Within r2SCAN meta-GGA, a (110) slab of Cr3Si-type PtNb₃ is found to have a surface energy of 2.7 J/m2.
Within TASK, Al₂InP₃ (Cc) is found to have a calculated excess of the least direct gap over the band gap in TASK of 0.20 eV.
Within r2SCAN meta-GGA, CeNi2Si3 (I4/mmm) is found to have a shear modulus of 85 GPa and a Young's modulus of 214 GPa.
Ti₃FeNaO₈ (Cm) was studied in r2SCAN+U, where its calculated least direct gap equals 2.93 eV.
Cs3LaI6 (P42/m) was studied in an estimate of Ce³⁺'s light (r2SCAN+U ΔSCF and a learned potential's force constants, scaled to measurement), where its estimated energy of Ce³⁺'s 5d-4f emission equals 3.08 eV.
Within r2SCAN meta-GGA, InCdAgS₃ (I4̄2d) is found to have a net magnetic moment of 0.0 μB/atom.
epsilon-TiO was studied in r2SCAN meta-GGA, where its shear modulus equals 145 GPa and its Young's modulus equals 360 GPa.
ZnTiTa2O8 (P2) was studied in a hybrid's calculation of manganese's light (HSE06 ΔSCF on r2SCAN+U's structure, scaled to measurement), where its energy of Mn²⁺'s emission equals 1.776 eV.
MgIn2GeN4 (I-42m) was studied in r2SCAN+rVV10, where its bulk modulus equals 152 GPa.
Within r2SCAN+U, Fe₂Na₄K₂O₅ (P4₂/mnm) is found to have a volume of 16 Å³/atom.
Zn₂Sr₂As₃ (C2/m) was studied in r2SCAN+rVV10, where its volume equals 24 Å³/atom. Experiment gives Zn2Sr2As3 (C2/m) a volume of 23.86 Å³/atom (173 K, diffraction).
Pt₈Y₃Rb (R3m) was studied in r2SCAN meta-GGA, where its shear modulus equals 57 GPa and its Young's modulus equals 153 GPa.